Relaxed structures from a DFT study of interstitial Ni in InSb (F-43m)

They can include metastable forms and reference structures, such as a clean host or a free molecule. Learned potentials proposed many of the starting structures, and made any amorphous part.

A periodic cell (In64NiSb64), relaxed in r2SCAN+rVV10:
129
Lattice="-13.0415 0 13.0415 0 13.0415 13.0415 -13.0415 13.0415 0" pbc="T T T"
In -0.039 0.041 0.039
In -3.282 3.284 0.014
In -9.826 9.829 0.034
In -3.282 0.012 3.281
In -6.535 3.27 3.269
In -0.015 3.284 3.282
In -9.78 6.527 3.261
In -3.268 6.538 3.27
In -13.052 9.793 3.269
In -6.525 9.786 3.261
In -9.792 13.055 3.269
Sb -4.895 4.897 4.894
Sb -8.154 8.158 4.894
Sb -11.418 11.42 4.898
Sb -14.682 14.682 4.902
In -9.779 3.259 6.525
In -3.268 3.272 6.534
In -13.034 6.518 6.519
In -6.525 6.527 6.524
In -16.284 9.777 6.517
In -9.786 9.788 6.524
In -3.261 9.786 6.524
In -6.519 13.039 6.518
In -13.049 13.051 6.528
In -9.778 16.288 6.515
Sb -17.946 14.662 8.148
Sb -14.66 17.951 8.149
Sb -8.155 4.896 8.155
Sb -11.415 8.156 8.153
Sb -4.894 8.158 8.153
Sb -14.676 11.416 8.155
Sb -8.153 11.418 8.152
Sb -11.415 14.679 8.154
In -9.824 0.03 9.823
In -13.051 3.268 9.79
In -6.525 3.26 9.779
In -16.284 6.516 9.777
In -9.786 6.525 9.785
In -3.261 6.528 9.779
In -13.044 9.786 9.783
In -6.525 9.788 9.785
In -0.033 9.829 9.825
In -16.318 13.037 9.786
In -9.783 13.049 9.782
In -3.27 13.054 9.791
In -13.038 16.319 9.785
In -6.516 16.289 9.777
Sb -11.419 4.899 11.417
Sb -14.677 8.158 11.414
Sb -8.154 8.155 11.413
Sb -17.965 11.397 11.394
Sb -11.412 11.416 11.411
Sb -4.899 11.42 11.417
Sb -21.2 14.687 11.422
Sb -14.669 14.67 11.402
Sb -8.155 14.68 11.414
Sb -17.929 17.931 11.404
Sb -11.397 17.963 11.395
Sb -14.688 21.202 11.423
In -9.792 3.269 13.049
In -13.049 6.53 13.047
In -6.519 6.519 13.033
In -16.319 9.789 13.035
In -9.785 9.785 13.043
In -19.574 13.04 13.036
In -13.043 13.046 13.042
In -6.529 13.05 13.047
In -16.297 16.301 13.034
In -9.787 16.32 13.036
In -13.037 19.578 13.036
In -3.27 9.793 13.051
Sb -14.681 4.907 14.681
Sb -17.947 8.154 14.663
Sb -11.415 8.157 14.675
Sb -21.199 11.428 14.687
Sb -14.67 11.406 14.665
Sb -8.157 11.415 14.675
Sb -24.465 14.697 14.694
Sb -17.929 14.666 14.66
Sb -11.402 14.67 14.668
Sb -4.904 14.681 14.681
Sb -21.187 17.929 14.665
Sb -14.66 17.931 14.66
Sb -8.15 17.95 14.661
Sb -17.929 21.185 14.666
Sb -11.424 21.201 14.688
Sb -14.693 24.465 14.693
In -9.779 6.516 16.283
In -13.039 9.789 16.314
In -6.518 9.777 16.284
In -16.297 13.04 16.294
In -9.786 13.037 16.316
In -19.557 16.297 16.292
In -13.035 16.3 16.296
In -16.293 19.558 16.292
Sb -14.66 8.155 17.949
Sb -17.928 11.413 17.927
Sb -21.185 14.67 17.927
Sb -14.662 14.665 17.927
Sb -8.149 14.659 17.948
Sb -24.436 17.942 17.939
Sb -17.921 17.924 17.919
Sb -11.404 17.93 17.93
Sb -21.173 21.171 17.903
Sb -14.666 21.185 17.928
Sb -17.937 24.432 17.937
Sb -11.398 11.397 17.959
In -22.785 22.785 19.54
In -13.038 13.04 19.572
In -16.294 16.297 19.555
In -26.038 19.582 19.578
In -19.552 19.556 19.55
In -19.572 26.039 19.575
Sb -14.687 11.428 21.198
Sb -17.928 14.67 21.184
Sb -11.423 14.686 21.199
Sb -21.169 17.906 21.168
Sb -14.666 17.928 21.185
Sb -17.903 21.17 21.171
Sb -24.456 21.258 21.258
Sb -21.255 24.459 21.251
Ni -22.091 22.094 22.098
In -22.781 19.541 22.784
In -19.543 22.782 22.782
Sb -17.939 17.942 24.436
Sb -14.695 14.696 24.465
Sb -21.257 21.256 24.461
Sb -24.495 24.497 24.495
In -19.576 19.581 26.042

A periodic cell (In64NiSb64, charge +1, atomic moments summing to 0.7 μB), relaxed in r2SCAN+rVV10:
129
Lattice="-13.0415 0 13.0415 0 13.0415 13.0415 -13.0415 13.0415 0" pbc="T T T"
In -0.042 0.045 0.042
In -3.278 3.276 0.015
In -9.834 9.836 0.035
In -3.277 0.011 3.277
In -6.528 3.275 3.257
In -0.016 3.276 3.277
In -9.777 6.53 3.258
In -3.267 6.527 3.267
In -13.052 9.793 3.269
In -6.525 9.787 3.264
In -9.795 13.05 3.269
Sb -4.893 4.894 4.894
Sb -8.152 8.157 4.892
Sb -11.419 11.416 4.897
Sb -14.681 14.679 4.903
In -9.778 3.266 6.523
In -3.257 3.276 6.528
In -13.031 6.518 6.515
In -6.521 6.527 6.521
In -16.28 9.77 6.516
In -9.783 9.786 6.521
In -3.264 9.786 6.525
In -13.051 13.043 6.525
In -6.519 13.039 6.519
In -9.783 16.277 6.513
Sb -11.408 8.15 8.148
Sb -8.15 11.414 8.15
Sb -14.649 17.959 8.148
Sb -8.15 4.896 8.15
Sb -4.891 8.156 8.152
Sb -14.675 11.408 8.154
Sb -17.935 14.668 8.155
Sb -11.416 14.669 8.152
In -9.825 0.036 9.826
In -13.047 3.265 9.791
In -6.522 3.266 9.777
In -16.275 6.506 9.781
In -9.782 6.522 9.782
In -3.258 6.528 9.776
In -13.037 9.779 9.778
In -6.521 9.787 9.782
In -0.036 9.834 9.832
In -16.314 13.027 9.782
In -9.781 13.04 9.779
In -3.27 13.051 9.794
In -13.046 16.302 9.774
In -6.515 16.279 9.783
In -9.759 19.484 9.757
Sb -11.414 4.896 11.414
Sb -14.669 8.153 11.411
Sb -8.147 8.151 11.407
Sb -17.957 11.395 11.409
Sb -11.408 11.409 11.408
Sb -4.897 11.417 11.418
Sb -21.193 14.688 11.419
Sb -14.674 14.664 11.402
Sb -8.154 14.669 11.414
Sb -17.923 17.931 11.402
Sb -11.419 17.935 11.417
Sb -14.687 21.201 11.423
In -9.791 3.266 13.047
In -13.046 6.52 13.043
In -6.515 6.518 13.03
In -16.299 9.781 13.037
In -9.779 9.778 13.036
In -19.576 13.042 13.039
In -13.035 13.045 13.034
In -6.526 13.043 13.05
In -16.297 16.3 13.033
In -9.775 16.303 13.044
In -13.042 19.582 13.041
In -3.269 9.793 13.051
Sb -8.148 17.959 14.649
Sb -14.68 4.902 14.68
Sb -17.938 8.163 14.667
Sb -11.412 8.151 14.667
Sb -21.198 11.426 14.685
Sb -14.664 11.414 14.664
Sb -8.155 11.408 14.673
Sb -24.462 14.694 14.692
Sb -17.927 14.665 14.659
Sb -11.403 14.665 14.673
Sb -4.903 14.678 14.681
Sb -21.181 17.925 14.66
Sb -14.662 17.929 14.66
Sb -17.926 21.182 14.664
Sb -11.424 21.201 14.686
Sb -14.691 24.463 14.691
In -9.783 6.506 16.273
In -13.038 9.78 16.298
In -6.516 9.771 16.279
In -16.296 13.04 16.295
In -9.782 13.027 16.313
In -19.559 16.291 16.291
In -13.034 16.3 16.296
In -16.294 19.555 16.293
Sb -14.666 8.162 17.938
Sb -17.927 11.415 17.927
Sb -21.187 14.666 17.925
Sb -14.66 14.665 17.926
Sb -8.155 14.667 17.936
Sb -24.435 17.934 17.934
Sb -17.918 17.913 17.916
Sb -11.403 17.931 17.923
Sb -21.165 21.154 17.898
Sb -14.665 21.182 17.925
Sb -17.932 24.424 17.931
Sb -11.41 11.395 17.957
In -19.549 19.536 19.547
In -26.043 19.582 19.549
In -22.763 22.796 19.508
In -19.541 26.07 19.542
In -13.04 13.043 19.576
In -16.292 16.292 19.558
Sb -14.686 11.426 21.197
Sb -17.927 14.667 21.186
Sb -11.418 14.687 21.194
Sb -21.17 17.893 21.168
Sb -14.661 17.924 21.181
Sb -17.9 21.153 21.164
Sb -21.244 24.469 21.243
Sb -24.445 21.251 21.272
Ni -22.111 22.103 22.117
In -19.508 22.796 22.762
Sb -17.934 17.935 24.435
Sb -21.273 21.251 24.447
Sb -14.693 14.694 24.462
Sb -24.496 24.504 24.494
In -19.549 19.583 26.045

A periodic cell (In27NiSb27), relaxed in r2SCAN+rVV10 with forces of up to 0.13 eV/Å left:
55
Lattice="9.7811 0 -9.7811 0 9.7811 -9.7811 9.7811 9.7811 0" pbc="T T T"
Sb 11.395 11.428 -17.9
Sb 14.591 14.665 -17.857
Sb 17.932 17.925 -17.931
In 9.779 6.515 -16.292
In 16.311 19.555 -16.307
Sb 11.42 8.15 -14.68
Sb 14.68 11.419 -14.687
Sb 17.934 14.655 -14.677
Sb 11.102 14.897 -14.714
Sb 8.125 11.388 -14.64
Sb 14.709 17.935 -14.646
In 12.958 13.209 -13.263
In 6.544 6.504 -13.025
In 13.036 6.532 -13.018
In 9.787 9.758 -13.033
In 6.489 13.01 -13.013
In 13.03 19.533 -13.05
In 9.649 16.198 -12.686
Sb 14.809 8.179 -11.56
Sb 17.945 11.376 -11.47
Sb 11.404 11.523 -11.537
Sb 14.619 14.666 -11.473
Sb 11.403 4.894 -11.399
Sb 8.171 8.124 -11.397
Sb 4.859 11.373 -11.382
Sb 11.411 17.936 -11.365
Sb 7.996 14.548 -11.184
In 13.224 9.969 -10.038
In 16.29 13.035 -9.883
In 9.778 0.025 -9.762
In 13.021 3.258 -9.772
In 3.279 6.511 -9.768
In 6.534 9.755 -9.781
In 9.787 6.507 -9.726
In 16.181 6.553 -9.69
In 9.801 12.962 -9.705
Sb 11.586 8.221 -8.423
Sb 8.105 4.854 -8.195
Sb 14.714 11.437 -8.162
Sb 4.907 8.132 -8.135
Sb 8.173 11.322 -8.095
Sb 11.414 14.665 -8.143
In 9.983 9.764 -6.615
In 9.71 3.242 -6.513
In 3.278 3.265 -6.524
In 6.506 6.469 -6.513
In 13.038 6.644 -6.53
In 3.273 9.785 -6.53
In 6.531 13.024 -6.536
Ni 10.536 7.255 -6.315
Sb 8.395 7.889 -4.969
Sb 4.878 4.876 -4.859
Sb 11.442 11.42 -4.886
In 6.725 9.736 -3.501
In 0.021 3.265 -3.261

A periodic cell (In27NiSb27, charge +1, atomic moments summing to 0.8 μB), relaxed in r2SCAN+rVV10 with forces of up to 0.26 eV/Å left:
55
Lattice="9.7811 0 -9.7811 0 9.7811 -9.7811 9.7811 9.7811 0" pbc="T T T"
Sb 11.399 11.369 -17.959
Sb 14.655 14.641 -17.935
Sb 17.9 17.912 -17.917
In 13.006 9.767 -16.293
In 9.774 12.928 -16.303
In 16.288 13.035 -16.291
In 19.535 16.283 -16.298
Sb 11.37 8.136 -14.672
Sb 14.64 11.405 -14.685
Sb 11.309 14.708 -14.7
Sb 17.912 14.657 -14.665
Sb 14.627 17.912 -14.66
Sb 8.097 11.388 -14.65
In 13.04 13.069 -13.075
In 12.982 6.499 -13.046
In 9.753 9.756 -13.034
In 16.269 9.79 -13.036
In 16.285 16.29 -13.047
In 13.019 19.555 -13.018
Sb 11.382 4.831 -11.436
Sb 8.114 8.133 -11.39
Sb 14.647 8.105 -11.437
Sb 4.879 11.401 -11.408
Sb 11.368 11.435 -11.449
Sb 17.912 11.394 -11.403
Sb 8.12 14.669 -11.393
Sb 14.644 14.686 -11.407
Sb 11.387 17.923 -11.399
In 13.075 9.827 -9.874
In 13.024 3.248 -9.781
In 9.81 6.508 -9.841
In 16.27 6.516 -9.764
In 19.52 9.749 -9.775
In 6.501 9.784 -9.759
In 9.76 13.046 -9.777
In 16.301 13.054 -9.8
In 13.007 16.297 -9.764
Sb 4.853 8.155 -8.152
Sb 11.378 8.191 -8.157
Sb 8.131 11.416 -8.15
Sb 14.659 11.413 -8.151
Sb 11.386 14.661 -8.144
Sb 8.104 4.906 -8.047
Ni 10.326 5.878 -7.276
In 13.043 6.535 -6.582
In 6.438 6.566 -6.461
In 9.747 9.799 -6.51
In 16.263 9.76 -6.521
In 13.011 13.03 -6.522
Sb 4.841 4.872 -4.88
Sb 8.118 8.168 -4.884
Sb 11.402 11.39 -4.887
In 9.746 13 -3.282
In 6.493 3.278 -3.248
In 9.719 6.548 -3.23

A periodic cell (In64NiSb64, charge +1, atomic moments summing to 0.8 μB), relaxed in r2SCAN+rVV10 with forces of up to 0.17 eV/Å left:
129
Lattice="-13.0415 0 13.0415 0 13.0415 13.0415 -13.0415 13.0415 0" pbc="T T T"
In -6.489 3.276 3.215
In -9.788 6.526 3.26
In -6.524 9.789 3.275
In -13.039 16.291 3.252
Sb -8.168 8.165 4.89
Sb -11.408 11.409 4.883
Sb -14.651 14.631 4.865
Sb -4.905 4.929 4.971
Ni -2.636 5.851 5.75
In -13.045 6.526 6.517
In -9.792 9.79 6.531
In -3.29 9.822 6.546
In -13.036 13.019 6.522
In -16.29 16.208 6.5
In -6.567 6.57 6.57
Sb -14.677 11.408 8.149
Sb -8.163 11.43 8.149
Sb -11.411 14.675 8.127
Sb -14.744 17.988 8.113
Sb -8.174 4.897 8.161
Sb -11.422 8.157 8.153
Sb -4.914 8.192 8.171
Sb -17.95 14.668 8.166
In -13.018 16.333 9.733
In -6.531 3.284 9.787
In -9.797 6.534 9.79
In -3.301 6.563 9.805
In -19.556 9.786 9.768
In -13.047 9.785 9.784
In -6.542 9.817 9.797
In -0.013 9.79 9.784
In -16.292 13.04 9.783
In -9.789 13.055 9.782
Sb -11.41 4.881 11.402
Sb -14.681 8.151 11.405
Sb -8.157 8.159 11.411
Sb -17.93 11.41 11.41
Sb -11.417 11.418 11.406
Sb -4.894 11.429 11.419
Sb -21.191 14.67 11.403
Sb -14.67 14.711 11.374
Sb -8.153 14.681 11.407
Sb -17.938 17.939 11.421
Sb -11.412 17.948 11.403
Sb -14.674 21.201 11.419
In -9.782 3.256 13.037
In -13.046 6.514 13.009
In -6.53 6.533 13.045
In -22.818 9.782 13.035
In -16.307 9.768 13.042
In -9.785 9.791 13.033
In -3.274 9.785 13.043
In -19.558 13.043 13.036
In -13.039 13.067 13.016
In -6.533 13.051 13.04
In -16.294 16.311 13.038
In -9.781 16.304 13.036
In -13.042 19.568 13.043
Sb -14.651 4.853 14.627
Sb -11.403 8.117 14.649
Sb -17.935 8.14 14.696
Sb -21.185 11.409 14.665
Sb -14.682 11.42 14.653
Sb -8.156 11.415 14.668
Sb -24.449 14.663 14.666
Sb -17.925 14.675 14.659
Sb -11.412 14.678 14.667
Sb -4.87 14.667 14.661
Sb -21.19 17.926 14.661
Sb -14.67 17.94 14.669
Sb -8.151 17.951 14.667
Sb -17.94 21.198 14.675
Sb -11.407 21.199 14.665
Sb -14.669 24.446 14.662
In -16.235 6.507 16.233
In -12.998 9.797 16.229
In -6.532 9.784 16.299
In -22.817 13.038 16.298
In -16.297 13.053 16.297
In -9.77 13.058 16.293
In -19.554 16.304 16.292
In -13.039 16.308 16.294
In -22.803 19.559 16.294
In -16.304 19.567 16.297
In -13.041 22.822 16.298
In -16.308 26.057 16.291
Sb -17.936 11.431 17.926
Sb -11.413 11.408 17.928
Sb -21.185 14.673 17.918
Sb -14.669 14.681 17.924
Sb -8.125 14.703 17.924
Sb -24.424 17.905 17.906
Sb -17.93 17.934 17.924
Sb -11.415 17.939 17.928
Sb -21.194 21.191 17.932
Sb -14.672 21.196 17.925
Sb -17.938 24.448 17.93
Sb -14.686 8.191 17.963
In -12.982 6.525 19.497
In -13.043 13.049 19.549
In -6.526 13.039 19.547
In -9.783 16.31 19.55
In -9.791 9.768 19.555
In -19.567 13.052 19.562
In -22.798 16.295 19.56
In -16.303 16.305 19.556
In -19.558 19.561 19.555
In -16.302 22.82 19.556
Sb -14.668 11.427 21.194
Sb -17.932 14.678 21.187
Sb -11.405 14.671 21.177
Sb -21.188 17.936 21.188
Sb -14.671 17.933 21.184
Sb -24.469 21.186 21.201
Sb -17.932 21.192 21.185
Sb -21.199 24.45 21.182
In -16.309 13.047 22.818
In -9.781 13.042 22.811
In -19.564 16.302 22.815
In -13.039 16.301 22.805
In -22.81 19.564 22.819
In -16.303 19.56 22.811
Sb -14.662 14.666 24.435
Sb -17.935 17.935 24.442
Sb -21.184 21.202 24.446
Sb -24.448 24.454 24.446
In -16.309 16.286 26.042
In -13.042 13.038 26.076
In -19.556 19.564 26.072

A periodic cell (In27NiSb27, charge +1, atomic moments summing to 0.8 μB), relaxed in r2SCAN+rVV10 with forces of up to 0.10 eV/Å left:
55
Lattice="9.7811 0 -9.7811 0 9.7811 -9.7811 9.7811 9.7811 0" pbc="T T T"
In 10.137 10.277 -19.169
Sb 18.025 18.016 -18.024
Sb 14.814 14.762 -17.929
Sb 11.791 11.706 -17.583
Sb 11.38 8.105 -14.703
Sb 8.144 11.361 -14.704
Sb 17.91 14.686 -14.682
Sb 14.63 17.958 -14.654
Sb 14.812 11.372 -14.573
Sb 11.489 14.693 -14.633
In 9.77 9.741 -13.061
In 16.271 16.311 -13.057
In 13.078 12.987 -13.032
Sb 14.632 8.074 -11.464
Sb 8.112 14.56 -11.486
Sb 11.388 4.832 -11.428
Sb 8.136 8.127 -11.426
Sb 4.823 11.346 -11.433
Sb 11.406 11.362 -11.45
Sb 14.619 14.71 -11.42
Sb 11.126 17.98 -11.359
Sb 17.991 11.378 -11.327
In 9.767 6.486 -9.814
In 6.481 9.741 -9.809
In 13.017 9.717 -9.827
In 9.749 12.969 -9.831
In 16.223 13.036 -9.799
In 12.877 16.32 -9.837
Sb 8.143 4.838 -8.194
Sb 4.829 8.096 -8.216
Sb 11.399 8.096 -8.186
Sb 8.116 11.358 -8.193
Sb 14.614 11.368 -8.199
Sb 11.354 14.603 -8.2
In 6.453 6.448 -6.605
In 9.741 9.716 -6.583
In 16.268 9.784 -6.572
In 12.991 13 -6.56
In 9.759 16.269 -6.589
In 13.075 6.532 -6.547
In 6.551 13.011 -6.53
In 9.751 3.357 -6.416
In 3.414 9.688 -6.376
Sb 8.113 8.056 -4.982
Sb 11.337 11.367 -4.953
Sb 4.853 4.823 -4.941
In 6.449 3.163 -3.316
In 3.215 6.443 -3.315
In 9.712 6.447 -3.313
In 9.754 13.013 -3.307
In 6.637 9.647 -3.186
In 12.883 9.762 -3.24
Ni 8.652 8.895 -0.937
In 6.629 6.56 -0.105
In 3.412 3.394 -0.029

A periodic cell (In27NiSb27, charge +1, net moment 1 μB), relaxed in HSE06:
55
Lattice="9.7811 0 -9.7811 0 9.7811 -9.7811 9.7811 9.7811 0" pbc="T T T"
Sb 14.688 14.647 -17.952
Sb 11.432 11.404 -17.938
Sb 17.941 17.901 -17.941
Sb 11.414 8.136 -14.673
Sb 8.17 11.425 -14.667
Sb 14.686 11.381 -14.687
Sb 17.95 14.646 -14.69
Sb 14.674 17.987 -14.675
Sb 11.407 14.682 -14.629
Ni 13.738 15.602 -13.729
In 6.602 6.531 -13.065
In 9.779 9.758 -13.057
In 13.028 12.907 -13.021
Sb 11.419 4.88 -11.42
Sb 14.673 8.138 -11.415
Sb 8.152 8.156 -11.393
Sb 4.902 11.412 -11.418
Sb 11.379 11.372 -11.38
Sb 17.937 11.405 -11.434
Sb 8.152 14.666 -11.415
Sb 14.63 14.676 -11.4
Sb 11.394 17.956 -11.392
In 9.758 0.019 -9.759
In 6.571 3.247 -9.782
In 9.797 6.505 -9.796
In 3.23 6.552 -9.762
In 6.51 9.787 -9.773
In 13.061 9.761 -9.777
In 9.777 13.053 -9.773
Sb 11.393 8.157 -8.156
Sb 8.156 11.404 -8.154
Sb 14.672 11.423 -8.167
Sb 11.417 14.665 -8.15
Sb 8.155 4.914 -8.149
Sb 4.895 8.15 -8.149
In 6.582 0.028 -6.574
In 9.792 3.246 -6.562
In 13.07 6.537 -6.603
In 3.27 3.265 -6.519
In 0.015 6.506 -6.519
In 6.515 6.526 -6.51
In 3.258 9.761 -6.518
In 9.778 9.786 -6.507
In 6.528 13.024 -6.527
Sb 4.894 4.89 -4.893
Sb 8.152 8.151 -4.893
Sb 11.421 11.412 -4.901
In 0.019 3.252 -3.265
In 6.522 3.266 -3.266
In 3.264 6.512 -3.262
In 6.519 9.762 -3.258
In 3.237 0.017 -3.233
In 9.766 6.552 -3.226
In 3.264 3.252 -0.017
In 6.52 6.507 -0.014

A periodic cell (In27NiSb27), relaxed in HSE06:
55
Lattice="9.7811 0 -9.7811 0 9.7811 -9.7811 9.7811 9.7811 0" pbc="T T T"
Sb 14.692 14.641 -17.957
Sb 11.427 11.421 -17.92
Sb 17.921 17.903 -17.92
In 9.822 13.065 -16.284
In 13.082 16.26 -16.33
In 16.296 19.524 -16.29
Sb 11.413 8.151 -14.667
Sb 8.16 11.404 -14.685
Sb 14.698 11.389 -14.698
Sb 17.958 14.642 -14.693
Sb 11.426 14.729 -14.607
Sb 14.624 17.923 -14.626
Ni 13.78 15.569 -13.769
In 6.529 13.03 -13.058
In 13.088 13.007 -13.079
In 16.33 16.257 -13.08
In 9.778 9.783 -13.035
Sb 11.41 4.893 -11.411
Sb 8.135 8.132 -11.432
Sb 14.67 8.151 -11.412
Sb 4.898 11.407 -11.42
Sb 11.43 11.421 -11.43
Sb 17.92 11.423 -11.428
Sb 8.148 14.665 -11.42
Sb 14.613 14.725 -11.417
Sb 11.364 17.976 -11.364
In 9.776 6.53 -9.779
In 3.226 6.562 -9.764
In 6.522 9.77 -9.792
In 13.038 9.783 -9.777
In 9.801 13.05 -9.797
In 16.291 13.062 -9.812
In 9.734 0.04 -9.734
Sb 8.159 4.882 -8.156
Sb 8.182 11.39 -8.18
Sb 14.686 11.401 -8.157
Sb 4.899 8.148 -8.147
Sb 11.431 8.13 -8.14
Sb 11.424 14.665 -8.148
In 3.281 3.248 -6.527
In 0.021 6.51 -6.518
In 6.528 6.505 -6.525
In 3.264 9.767 -6.521
In 9.797 9.766 -6.521
In 6.547 13.021 -6.545
Sb 4.893 4.887 -4.892
Sb 8.148 8.147 -4.898
Sb 11.422 11.406 -4.899
In 0.021 3.252 -3.265
In 3.265 6.517 -3.26
In 6.524 9.768 -3.263
In 3.226 0.005 -3.224
In 9.765 6.561 -3.224
In 3.263 3.252 -0.018
In 6.52 6.51 -0.016

A periodic cell (In27NiSb27, charge +4), relaxed in HSE06:
55
Lattice="9.7811 0 -9.7811 0 9.7811 -9.7811 9.7811 9.7811 0" pbc="T T T"
Sb 14.697 14.622 -17.963
Sb 11.454 11.445 -17.892
Sb 17.926 17.919 -17.93
In 9.787 6.536 -16.305
Sb 11.413 8.117 -14.673
Sb 14.701 11.342 -14.708
Sb 17.957 14.622 -14.709
Sb 14.682 17.837 -14.689
Sb 8.188 11.443 -14.624
Sb 11.576 14.773 -14.509
In 9.789 9.754 -13.057
In 6.656 6.517 -13.044
In 13.042 12.861 -13.048
Ni 13.053 16.588 -12.994
In 13.042 19.54 -13.04
Sb 14.523 14.751 -11.579
Sb 17.895 11.434 -11.458
Sb 11.418 4.868 -11.425
Sb 14.669 8.116 -11.418
Sb 8.166 8.153 -11.386
Sb 11.385 11.344 -11.387
Sb 4.887 11.359 -11.415
Sb 8.13 14.625 -11.387
Sb 11.373 17.861 -11.384
In 6.527 3.31 -9.759
In 9.799 6.509 -9.806
In 16.3 6.537 -9.787
In 6.53 9.798 -9.774
In 13.053 9.75 -9.792
In 9.785 13.034 -9.785
In 9.71 0.143 -9.694
In 3.265 6.521 -9.666
Sb 11.383 8.146 -8.171
Sb 8.156 11.398 -8.152
Sb 14.621 11.425 -8.178
Sb 8.158 4.921 -8.143
Sb 4.917 8.152 -8.143
Sb 11.389 14.626 -8.136
In 13.049 6.523 -6.653
In 6.597 0.134 -6.578
In 3.248 3.263 -6.486
In 9.803 3.337 -6.497
In 6.496 6.512 -6.502
In 3.245 9.753 -6.519
In 9.775 9.789 -6.529
In 6.518 13.033 -6.527
Sb 4.881 4.868 -4.884
Sb 8.136 8.147 -4.919
Sb 11.411 11.357 -4.889
In 0.03 3.262 -3.271
In 3.259 6.517 -3.263
In 9.661 6.526 -3.255
In 6.513 9.752 -3.251
In 6.486 3.265 -3.249
In 3.267 3.261 -0.038

A periodic cell (In27NiSb27, charge +4, net moment 2 μB), relaxed in HSE06:
55
Lattice="9.7811 0 -9.7811 0 9.7811 -9.7811 9.7811 9.7811 0" pbc="T T T"
Sb 14.697 14.625 -17.957
Sb 11.449 11.428 -17.904
Sb 17.928 17.913 -17.934
In 9.785 6.532 -16.304
In 13.033 9.769 -16.289
Sb 11.413 8.119 -14.676
Sb 14.683 11.374 -14.688
Sb 17.953 14.618 -14.708
Sb 14.693 17.868 -14.694
Sb 8.173 11.428 -14.627
Sb 11.457 14.702 -14.633
In 6.634 6.522 -13.058
In 3.281 9.78 -13.054
In 9.798 9.772 -13.051
In 13.037 6.525 -13.041
In 16.286 9.77 -13.035
In 13.046 12.976 -13.049
Ni 13.053 16.51 -12.988
Sb 14.635 14.696 -11.462
Sb 11.418 4.87 -11.425
Sb 14.67 8.118 -11.417
Sb 8.169 8.151 -11.4
Sb 4.893 11.368 -11.403
Sb 11.406 11.38 -11.408
Sb 17.902 11.421 -11.446
Sb 8.14 14.631 -11.394
Sb 11.363 17.901 -11.367
In 9.802 6.524 -9.801
In 16.3 6.531 -9.788
In 6.526 9.786 -9.771
In 13.048 9.77 -9.799
In 9.781 13.031 -9.786
In 9.729 0.117 -9.717
In 6.55 3.284 -9.742
In 3.251 6.521 -9.697
Sb 11.4 8.148 -8.168
Sb 8.157 11.389 -8.157
Sb 14.625 11.419 -8.169
Sb 8.153 4.933 -8.144
Sb 4.902 8.147 -8.143
Sb 11.389 14.625 -8.141
In 6.594 0.115 -6.581
In 13.058 6.526 -6.62
In 3.247 3.262 -6.485
In 9.764 3.291 -6.536
In 6.493 6.529 -6.493
In 9.768 9.78 -6.528
In 6.517 13.027 -6.528
Sb 4.879 4.87 -4.883
Sb 8.139 8.145 -4.901
Sb 11.398 11.359 -4.892
In 0.02 3.262 -3.259
In 6.489 3.269 -3.249
In 9.704 6.527 -3.248
In 3.26 3.267 -0.026

A periodic cell (In27NiSb27, charge +2), relaxed in HSE06 with forces of up to 0.12 eV/Å left:
55
Lattice="9.7811 0 -9.7811 0 9.7811 -9.7811 9.7811 9.7811 0" pbc="T T T"
Sb 14.695 14.599 -17.966
Sb 11.431 11.407 -17.917
Sb 17.921 17.866 -17.92
In 13.128 16.279 -16.374
Sb 11.413 8.134 -14.661
Sb 8.168 11.414 -14.668
Sb 14.702 11.368 -14.703
Sb 17.968 14.6 -14.694
Sb 11.423 14.725 -14.572
Sb 14.618 17.901 -14.617
Ni 13.767 15.545 -13.757
In 13.071 12.959 -13.069
In 16.375 16.275 -13.126
In 9.775 9.769 -13.048
Sb 11.416 4.883 -11.416
Sb 8.127 8.12 -11.411
Sb 14.663 8.134 -11.41
Sb 4.905 11.407 -11.421
Sb 11.399 11.395 -11.398
Sb 17.915 11.411 -11.432
Sb 8.15 14.662 -11.426
Sb 14.573 14.719 -11.418
Sb 11.355 17.993 -11.357
In 6.544 3.3 -9.822
In 9.793 6.522 -9.794
In 6.517 9.786 -9.789
In 13.05 9.77 -9.773
In 9.792 13.08 -9.787
In 9.721 0.058 -9.722
In 3.217 6.606 -9.75
Sb 8.189 11.382 -8.185
Sb 14.671 11.412 -8.167
Sb 8.154 4.902 -8.148
Sb 11.41 8.119 -8.129
Sb 4.907 8.157 -8.137
Sb 11.429 14.665 -8.148
In 6.566 0.015 -6.562
In 3.282 3.268 -6.521
In 9.83 3.298 -6.537
In 0.025 6.509 -6.508
In 6.521 6.519 -6.517
In 3.255 9.762 -6.515
In 9.795 9.784 -6.513
In 6.553 13.009 -6.549
Sb 4.893 4.89 -4.891
Sb 8.138 8.159 -4.905
Sb 11.426 11.406 -4.904
In 0.038 3.241 -3.251
In 6.522 3.268 -3.278
In 3.266 6.516 -3.263
In 6.516 9.764 -3.252
In 3.222 0.034 -3.218
In 9.749 6.604 -3.216
In 3.25 3.243 -0.033
In 6.51 6.508 -0.022
